Computed values

crystal, symmetry, theory, volume per atom [A^3/atom], expt.
copper cobaltite spinel, -, PBE, 10, -
tetragonal Al2Co4ScLu, P4/mmm, r2SCAN, 14, -
La2Cu17, R-3m, r2SCAN, 14, -
hexagonal Pt2NiMgB, P-62m, r2SCAN, 13, -
rhombohedral RbCsO, R-3m, r2SCAN+rVV10, 29, -
rhombohedral Gd4C2H2Se, R3m, r2SCAN, 17, -
rhombohedral LaFeO3 (lanthanum ferrite), R-3c, PBEsol, 11, "LaFeO3 (Pnma): volume 12.10 Å³/atom (50 K, diffraction)"
tetragonal Sn4FeMn, P4/m, r2SCAN, 20, -
hexagonal SnGaBa, P63/mmc, r2SCAN, 32, -
monoclinic FeCs2O3, C2/c, r2SCAN+U, 19, -
zircon-type scandium arsenate, -, r2SCAN+rVV10, 11, -
triclinic TaHgI2Br5, P1, r2SCAN+D4, 37, -